With GGA-PBE, we obtain for w-AlN (-0.5% axial strain in the [0001] direction) a direction-averaged hole mass mh (harmonic mean) of 0.667 m_e.
Calculations on WTi₂V₂C₅ [R3m] (under biaxial strain of +0.8% in the (0001) plane) with GGA-PBE yield a cell volume per atom of 9.9 A^3/atom.
Calculations on cubic double perovskite Sr₂AlTaO₆ with GGA-PBE yield a unit cell dimension a of 7.860 angstrom, a density of 6.554 g/cm^3 and a mean nearest-neighbour distance of 2.108 angstrom. Experimentally, Sr2AlTaO6 (Fm-3m) has a = 7.795 Å (polycrystal).
With GGA-PBEsol, we obtain for a two-dimensional crystal of Hf₂SnTiS₈ an IP of 6.28 eV.
With PET-OMat-S (machine-learned potential), we obtain for InTiAs₂ [P3m1] (remark: without LO-TO splitting) a maximum zone-center phonon frequency (no LO-TO splitting) of 271 1/cm.
With SevenNet-l3i5 (machine-learned potential), we obtain for Pd8In2Se [P4/mmm] (+4.5% shear strain between [100] and [001]) a strain-induced change in total energy of 5.041 meV/atom and a shear stress τ of 2.150 GPa.
With MACE-MPA-0 (machine-learned potential), we obtain for InAlSb₂ [P-4m2] (under biaxial strain of +1% in the (110) plane) a cell volume per atom of 33.1 A^3/atom.
Calculations on Fe4N [Pm-3m] (on the lattice of V4N) with revTPSS yield a calculated band gap of 0.00 eV.
Calculations on MgZn₂O₃ [Cmc2₁] (Cmc21 atomic arrangement with 56% mixed pairs) with MACE-MPA-0 (machine-learned potential) yield a ΔHf of -1.97 eV atom⁻¹.
With GW (G0W0@PBE), we obtain for alpha-CsSnBr₃ a calculated band gap of 1.10 eV.
Calculations on Al₂AsSb [P3m1] (under biaxial strain of -1% in the (0001) plane) with r²SCAN+D3(BJ) yield a calculated band gap of 0.95 eV.
Calculations on a two-dimensional crystal of GeSe with GGA-PBE yield a CBM depth below vacuum of 3.41 eV.
With GGA-PBEsol, we obtain for SrTi2ZrO6 [P4/mmm] a mean density of states in a window of roughly ±0.2 eV centred on EF of 0.482 states/eV per atom, a GH of 61.50 GPa, a polycrystalline Young's modulus (Hill) of 167.1 GPa, an elastic stiffness coefficient c11 of 346.1 GPa, an elastic stiffness coefficient c12 of 117.1 GPa and an elastic stiffness coefficient c13 of 117.3 GPa.
Calculations on V₃P₂Se₃ [P-62m] with GGA-PBE yield a mean density of states in a window of roughly ±0.2 eV centred on EF of 0.736 states/eV per atom, a spin polarisation near the Fermi level of 23.37 % and a largest single-site spin moment (m_max) of 0.824 μ_B.
Calculations on HfO₂ [P4₂/nmc] (+0.5% axial strain in the [001] direction) with GGA-PBE yield a unit cell dimension a of 3.587 angstrom, a lattice constant c of 5.255 angstrom, a density of 10.34 g/cm^3, a mean nearest-neighbour distance of 2.062 angstrom, a min. O–1NN distance of 2.062 angstrom and a longest O–X distance (X = first-shell neighbor) of 2.062 angstrom. Experiment gives unstrained HfO2 (phase not stated) a density of 10.2 g/cm³.
With PBE+D3(BJ), we obtain for CdHgTe₂ [R3m] a ΔE (vs. P-6m2 phase) of -143.2 meV/atom.
Calculations on rock-salt LaP [Fm-3m] with MACE-MPA-0 (machine-learned potential) yield a GH of 47.24 GPa, a polycrystalline Young's modulus (Hill) of 115.3 GPa, an elastic stiffness coefficient c11 of 149.8 GPa, an elastic stiffness coefficient c12 of 27.92 GPa, an elastic stiffness coefficient c44 of 39.81 GPa and a Poisson's ratio νH in the Hill approximation of 0.220.
Calculations on SnSi₆C₇ [R3m] (-2.4% axial strain in the [0001] direction) with GGA-PBEsol yield a strain-induced change in total energy of 10.16 meV/atom and an applied uniaxial stress (σ > 0 for tension) of -12.22 GPa.
Calculations on Li₂PdBr₄ [P4/mmm] with GGA-PBE yield a min. optical phonon freq. at Γ (imag. as negative) of -131.3 1/cm.
With LDA, we obtain for Pb2Si4CGe5 [P3m1] (at 1.5 GPa) a mean density of states in a window of roughly ±0.4 eV centred on EF of 0.345 states/eV per atom.
With PET-MAD-S 1.6 (machine-learned potential), we obtain for TiP [P6₃/mmc] (remark: doubtful: it relaxed to a cell whose proportions differ from the given one's by over 8%) a cell volume per atom of 15.4 A^3/atom.
With GGA-PBEsol, we obtain for Sr₂ZnMoO₆ [Fm-3m] (+2.25% equibiaxial strain in (110), other strain components zero) a strain-induced change in total energy of 11.92 meV/atom and a mean in-plane stress (negative in compression) of 6.832 GPa.
Calculations on Bi₃SbTe₆ [Cm] (under biaxial strain of +1% in the (100) plane) with GFN1-xTB (tight binding) yield a cell volume per atom of 30.5 A^3/atom.
With LDA, we obtain for SnGe₁₀Si [Pm] (sheared by +1.5% between the [001] and [010] axes) a mean density of states in a window of roughly ±0.4 eV centred on EF of 0.058 states/eV per atom, a strain-induced change in total energy of 0.683 meV/atom and a shear stress τ of 0.638 GPa.